Simulation summary

GGA-PBEsol predicts that CaCrCl5 (space group C2/c) (remark: doubtful) has an electron effective mass m* of 1.26 m_0.

r²SCAN predicts that β-Li2SO4 (uniaxial [010] strain of -1.5%) has an electron effective mass m* of 0.63 m_0.

GGA-PBEsol gives MgZnSeTe (space group Pmm2) (remark: without LO-TO splitting) a maximum zone-center phonon frequency (no LO-TO splitting) of 285 cm^-1.

r²SCAN predicts that TaW2N3 (space group P-3m1) (at a pressure of 9 GPa) has an electronic DOS in a window of about ±0.2 eV centered on the Fermi energy of 0.455 states/eV per atom.

PW91 predicts that GaAlN2 (space group R3m) (+3% biaxial strain in the (0001) plane) has an electron effective mass m* of 0.19 m_0.

PBE+U predicts that EuMgSi (space group Pnma) has an a-axis length of 7.730 Å, a b of 4.568 Å and a cell parameter along the c axis of 8.385 Å. In experiments on EuMgSi (Pnma), a = 7.695, b = 4.55, c = 8.369 Å (Guinier powder X-ray diffraction, on the paper's own axes).

DFT-LDA predicts that NbO2 (space group C2/m) (constrained to the VO2 lattice) has an electronic DOS in a window of about ±0.4 eV centered on the Fermi energy of 0.130 states/eV per atom.

MACE-MPA-0 (machine-learned potential) predicts that a freestanding sheet of SnMgO2 has a mean 2D Young's modulus of 37.97 N/m.